Q: What does optPBE-vdW give for Si2CGe [Pmm2, #25]?
A: The V/N is 16.0 Å^3/atom.

Q: What does LAK give for Al3GaN4 (aluminum gallium nitride) [P-4m2, #115]?
A: The V/N is 10.8 Å^3/atom.

Task: estimate the GGA-PBEsol result for AlGaSb2 (aluminum gallium antimonide) [P-4m2, #115].
Answer: V/N 28.9 Å^3/atom

Q: What does r²SCAN give for Zn2OS [I-42d, #122]?
A: The V/N is 15.2 Å^3/atom.

Task: estimate the r2SCAN+D3(BJ)-ATM result for monoclinic CaSi2O5.
Answer: V/N 10.0 Å^3/atom
In experiments on it, the volume is 10.00 Å³/atom (diffraction).

Q: What does r²SCAN give for Cd2Sn2As2BiSb [C2] (+2.4% uniaxial strain along [100])?
A: The V/N is 32.5 Å^3/atom.

Q: What does HSE12s give for the Pd-Pb compound PdPb2 [I4/mcm, #140]?
A: The V/N is 23.4 Å^3/atom.
In the lab, it shows a volume of 22.95 Å³/atom (diffraction).

Q: What does r²SCAN give for Cu2InAlSe4 (copper indium aluminum selenide) [I-4, #82] (+0.75% biaxial strain in the (001) plane)?
A: The V/N is 23.2 Å^3/atom.

Task: estimate the TM result for LiCuSi4P6 [Cm, #8].
Answer: V/N 18.0 Å^3/atom

Q: What does vdW-DF-cx give for Zr2Ti2GeSi [P4mm, #99]?
A: The V/N is 17.6 Å^3/atom.

Task: estimate the PET-OMat-S (machine-learned potential) result for the Ta-Ag-Co compound TaAgCo4 [F-43m, #216].
Answer: V/N 12.7 Å^3/atom

Task: estimate the r²SCAN result for NaTl3Br4 (sodium thallium bromide) [Cmmm, #65].
Answer: V/N 34.8 Å^3/atom

Task: estimate the PET-OMat-S (machine-learned potential) result for Cs2PbSb2 [Ibam].
Answer: V/N 50.9 Å^3/atom

Q: What does PET-OMat-S (machine-learned potential) give for AgLaRu2Ge2 (silver lanthanum ruthenium germanide) [P4mm, #99]?
A: The V/N is 19.6 Å^3/atom.

Task: estimate the HSE12s+SOC result for Ag3Al5 [P2/m].
Answer: V/N 16.8 Å^3/atom

Q: What does r²SCAN give for RbK2ReO4 [I-4] (+1.6% biaxial strain in the (001) plane)?
A: The V/N is 19.5 Å^3/atom.